Computed values

## BiZnCaSb (I4/mmm), +1% biaxial strain in the (100) plane
r2SCAN-L results
theoretical electronic band gap: 0.00 eV

## C16H11ClO (P1), +1% biaxial strain in the (001) plane, other dimensions held
CAM-B3LYP results
theoretical electronic band gap: 5.82 eV

## InTe3 (Cmcm)
rev-vdW-DF2 results
theoretical electronic band gap: 0.00 eV

## AlIn5Sb6 (Pm)
HSE06 hybrid DFT results
theoretical electronic band gap: 0.57 eV

## Ga2O3 (Pnma)
TPSSh results
theoretical electronic band gap: 2.59 eV
lab value: Ga2O3 (β, C2/m): band gap = 4.7 eV (approximate)

## WMoZrO8 (Cm)
evGW0@PBEsol results
theoretical electronic band gap: 4.98 eV

## tetragonal YNbO4 (I41/a)
LC-ωPBE results
theoretical electronic band gap: 11.12 eV
lab value: YNbO4 (C2/c): band gap = 4.1 eV (powder, absorption edge and luminescence excitation)

## WO2 (Fm-3m)
TM results
theoretical electronic band gap: 0.00 eV